Computed values

cubic CeB6 (Pm-3m) by B3LYP => spin moment of Ce 1.00 μB; vs expt.: ordered moment = 0.7 μB (CaB6 type, for Ce, 1.3 K)
perovskite EuMnO3 by B3LYP => computed band gap 1.79 eV
orthorhombic NaBaP3O9 (P212121) by r2SCAN => formation energy -2.58 eV per atom
cotunnite-type SrH2 (Pnma) by HSE06 => formation energy -0.60 eV per atom; vs expt.: formation enthalpy = -177 kJ/mol (α, PbCl2 type, 298 K)
hexagonal PbTaSe2 (P-6m2) by LDA => magnetic moment 0.00 μB per atom
B2 TiCo by r²SCAN+D3 => bulk modulus 168 GPa; vs expt.: bulk modulus = 154 GPa
C14 ScMn2 (P63/mmc) by r2SCAN => volume 17.3 Å³ per atom
cubic Ce3Pd3Bi4 (I-43d) by BLYP => lattice constant a 10.336 Å; vs expt.: a = 10.052 Å (X-ray diffraction)
triclinic Ba6Al4(B6O13)(B6O14)(BO3)2 (P-1) by revPBE => lattice constant a 7.165 Å, lattice constant b 14.281 Å, lattice constant c 14.990 Å, cell angle α 87.11 degrees, cell angle β 88.86 degrees, cell angle γ 84.38 degrees
cubic Eu3S4 (I-43d) by BLYP => volume 24.2 Å³ per atom; vs expt.: volume = 20.52 Å³/atom (diffraction)
cubic BAs (F-43m) by BLYP (remark: of the electrons alone, at long wavelengths) => refractive index 3.13, birefringence 0.000; vs expt.: refractive index = 3.29 (zincblende, 298 K)
tetragonal UB4 (P4/mbm) by PBEsol => lattice constant a 6.978 Å, lattice constant c 3.916 Å; vs expt.: a = 7.075, c = 3.979 Å (UB4 type, X-ray diffraction)
zinc blende InP (F-43m) by HSE06 => static dielectric constant 12.0; vs expt.: static permittivity = 12.4 (cubic)
zinc blende CdSe (F-43m) by HSE06+D3 => lattice constant a 6.052 Å; vs expt.: a = 6.05 Å (β (cubic))
Y3Fe5O12 (Ia-3d) by RPBE => longitudinal speed of sound 6.60 km/s, transverse speed of sound 3.54 km/s, Debye temperature 509 K; vs expt.: longitudinal speed of sound = 7.193 km/s (garnet, cubic, 293 K, Hill average of single-crystal constants, ultrasonic pulse), transverse speed of sound = 3.886 km/s (garnet, cubic, 293 K, Hill average of single-crystal constants, ultrasonic pulse), Debye temperature = 385 K (garnet, powder, Fe at octahedral 16a site, from recoil-free fraction, Mössbauer absorption area)
calcite-type GaBO3 (R-3c) by PBE0 => formation energy -2.24 eV per atom